DFT results

formula & symmetry & system & experimental value & theory & remark & result \\
\hline
AuSbPCl & P3m1 & - & - & PBE+D3(BJ) & - & ΔE$_f$ 0.0 eV atom⁻¹ \\
Hf5NbCN5 & P3m1 & at 8 GPa & - & DFT (PBE) & - & atomic volume 11 Å^3/atom \\
Sr$_2$CuCrO$_4$ & P4/mmm & - & - & DFT (PBEsol) & not the ground state & atomic volume 13 Å^3/atom \\
Sc4InN5 & R-3m & +3% biaxial strain in the (0001) plane & - & DFT (PBEsol) & - & a-axis lattice constant 3.289 Å; unit cell dimension c 38.21 Å; ρ 5.076 g/cc; average nearest-neighbour interatomic distance 2.275 Å; shortest bond length from In to its first coordination sphere 2.330 Å; longest In–neighbour distance in the first coordination sphere 2.330 Å \\
MgZn$_2$O$_3$ & Cmc2$_1$ & Cmc21 order with 33% unlike pairs & MgZn2O3 (alloy, P63mc): band gap = 3.99 eV (film, optical transmission) & GLLB-SC & - & calculated energy band gap 3.4 eV \\
Ni$_3$NF$_{12}$ & Im-3m & - & - & PBE+U & - & net magnetization 0.3 μB per atom \\
Ti$_3$Rh$_5$ & Pbam & - & - & r2SCAN meta-GGA & - & longest Rh–neighbour distance in the first coordination sphere 2.996 Å \\
WSeTe & - & two-dimensional structure, +0.8% biaxial strain in its plane & - & SevenNet-l3i5 (machine-learned potential) & without LO-TO splitting & highest Γ-point phonon frequency 267 cm⁻¹ \\
SnGeSe2 & R-3m & +1.2% biaxial strain in the (0001) plane & - & DFT (PBE) & - & a-axis lattice constant 4.189 Å; unit cell dimension c 20.14 Å; ρ 5.684 g/cc; average nearest-neighbour interatomic distance 2.912 Å; shortest bond length from Sn to its first coordination sphere 3.012 Å; longest Sn–neighbour distance in the first coordination sphere 3.012 Å \\
Re$_2$OsB$_2$ & P4/mbm & - & - & DFT (PBEsol) & - & ΔE$_f$ -0.1 eV atom⁻¹ \\
TiAl$_3$C$_3$ & P6$_3$/mmc & - & - & PET-OMAD-S (machine-learned potential) & - & bulk modulus K 174 GPa \\
NaHgAsS$_3$ & Cc & - & - & DFT (PBE) & doubtful & hole effective mass (harmonic mean over directions) 1.794 m₀ \\
w-BN & - & -1% biaxial strain in the (11-20) plane & unstrained BN (hexagonal, AA' stacking, P63/mmc): highest zone-centre phonon = 1366 cm⁻¹ (Raman spectroscopy) & DFT (PBEsol) & without LO-TO splitting & highest Γ-point phonon frequency 1131 cm⁻¹ \\
CdZnSe2 & P-4m2 & +3% biaxial strain in the (001) plane & unstrained CdZnSe2 (alloy, F-43m): band gap = 2.1 eV (experimental value quoted from Adachi's 2009 compilation) & HSE06@PBE & - & calculated energy band gap 1.6 eV \\
Cu$_2$InGaO$_4$ & C2/m & - & - & MACE-MPA-0 (machine-learned potential) & - & lowest ω$_{opt}$(Γ) (< 0 if imaginary) 83.60 cm⁻¹ \\
GeSSe & - & two-dimensional structure, -1.5% biaxial strain in its plane & - & HSE06 hybrid DFT & doubtful: the k-mesh, or the interpolation on it, may be too coarse & VBM depth below vacuum 5.8 eV \\
cubic BaTiO$_3$ & Pm-3m & - & Young's modulus = 120 GPa (cubic, ceramic, above Tc), C11 = 214 GPa (cubic), C12 = 140 GPa (cubic), C44 = 119 GPa (cubic); BaTiO3 (tetragonal, P4mm): shear modulus = 67 GPa (polycrystal, 293 K) & DFT (PBEsol) & - & polycrystalline shear modulus in the Voigt-Reuss-Hill approximation 116.5 GPa; VRH-averaged elastic modulus E 287.3 GPa; C$_{11}$ 315.1 GPa; C$_{12}$ 110.9 GPa; C$_{44}$ 127.3 GPa \\
ZrNbGe$_4$ & F222 & - & - & PET-MAD-S 1.6 (machine-learned potential) & - & polycrystalline shear modulus in the Voigt-Reuss-Hill approximation 90.12 GPa; VRH-averaged elastic modulus E 216.4 GPa; ν$_{VRH}$ 0.201; polycrystalline longitudinal sound velocity 5.597 km/s; isotropic aggregate V$_S$ 3.426 km/s; θ$_D$ from elastic constants 437.0 K \\
Pb3SnRu2O9 & P4/mmm & +1% biaxial strain in the (100) plane & - & DFT (PBEsol) & - & atomic volume 13 Å^3/atom \\
PdZrP$_2$ & P4/nmm & - & - & DFT (PBE) & - & ΔE$_f$ -0.8 eV atom⁻¹ \\
ZrSnS$_4$ & P-3m1 & - & - & PBE+D3(BJ) & - & lowest ω$_{opt}$(Γ) (< 0 if imaginary) 30.27 cm⁻¹; average electronic part of the relative permittivity 8.922 \\
NiAsSe & Immm & on the lattice of NiAsTe & - & DFT (PBEsol) & - & electronic DOS in a window of about ±0.2 eV centered on the Fermi energy 0.660 states/eV per atom \\
CaHgC$_2$O$_6$ & R-3 & - & - & SevenNet-0 (machine-learned potential) & - & polycrystalline shear modulus in the Voigt-Reuss-Hill approximation 14.08 GPa; VRH-averaged elastic modulus E 39.79 GPa; C$_{11}$ 122.5 GPa; C$_{12}$ 91.72 GPa; C$_{13}$ 58.64 GPa; C$_{33}$ 74.24 GPa \\
stannite Cu2ZnGeS4 & No. 121 & - & density = 4.354 g/cm³ (stannite, 300 K, X-ray), a = 5.342, c = 10.513 Å (stannite, 300 K) & DFT (PBEsol) & - & ρ 4.460 g/cc; average nearest-neighbour interatomic distance 2.273 Å; a-axis lattice constant 5.266 Å; unit cell dimension c 10.56 Å; mean distance between the germanium site and the 4 closest atoms 2.269 Å \\
HfPtS$_4$ & P2/m & -1.2% biaxial strain in the (100) plane & - & rev-vdW-DF2 & - & longest Pt–neighbour distance in the first coordination sphere 2.447 Å; strain perpendicular to the (100) plane 1.068 % \\
ordered Sn$_{0.25}$Ge$_{0.75}$ & P-4m2 & -1% biaxial strain in the (100) plane & - & DFT-LDA & without LO-TO splitting & highest Γ-point phonon frequency 269 cm⁻¹ \\
α-quartz SiO$_2$ & - & +1.5% biaxial strain in the (0001) plane & unstrained SiO2 (quartz (low), P3121): density = 2.66 g/cm³ (X-ray density); unstrained SiO2 (α-quartz, P3221): a = 4.914, c = 5.405 Å & DFT (PBE) & - & a-axis lattice constant 5.098 Å; unit cell dimension c 5.500 Å; ρ 2.418 g/cc; average nearest-neighbour interatomic distance 1.637 Å; shortest bond length from O to its first coordination sphere 1.637 Å; longest O–neighbour distance in the first coordination sphere 1.639 Å \\
B1 CdTe & - & - & - & r2SCAN meta-GGA & - & electronic DOS in a window of about ±0.2 eV centered on the Fermi energy 0.334 states/eV per atom; average v$_F$ 5.094 10⁵ m/s \\
Na4PtO4 & I4/m & - & - & DFT (PBE) & - & lowest ω$_{opt}$(Γ) (< 0 if imaginary) 137.5 cm⁻¹ \\
Ag$_3$In$_3$Sb$_2$ & Pmm2 & - & - & DFT (PBEsol) & doubtful: it includes the strain energy of another functional's geometry & ΔE$_f$ 0.1 eV atom⁻¹ \\
Sn2GeSi & Pmm2 & -1% uniaxial strain along [001] & - & MACE-MPA-0 (machine-learned potential) & - & energy difference ΔE with respect to the unstrained lattice 0.299 meV atom⁻¹; tension-positive uniaxial stress -0.345 GPa \\
NbWAl10 & P312 & +3% biaxial strain in the (0001) plane, other dimensions held & - & DFT (PBE) & - & energy difference ΔE with respect to the unstrained lattice 22.29 meV atom⁻¹; avg. in-plane stress (+ = tension) 6.964 GPa \\